First-principles data

Q: What does PBEsol give for MgCd3O4 (space group Pm-3m)?
A: The transverse elastic wave velocity in the polycrystal is 2.856 km s⁻¹ and the Θ_D (elastic) is 412.0 K.

Q: What does SevenNet-l3i5 (machine-learned potential) give for HfZr2AlN4 (space group I-4m2) (remark: without LO-TO splitting)?
A: The ω_max(Γ) is 566 cm-1.

Task: estimate the r2SCAN result for Ti2CGe MAX phase (space group P63/mmc) (+3% biaxial strain in the (0001) plane, other dimensions held).
Answer: electronic density of states near the Fermi level (within about 0.2 eV) 0.419 states/eV per atom, E_strained − E_unstrained 27.68 meV per atom and average in-plane normal stress (+ tensile, − compressive) 10.42 GPa

Experimentally, unstrained Na2Se (Fm-3m) has a volume of 26.31 Å³/atom (diffraction).
Q: What does LDA give for antifluorite Na2Se (uniaxial strain ε = +3% along [001])?
A: The volume is 25 Å³/atom.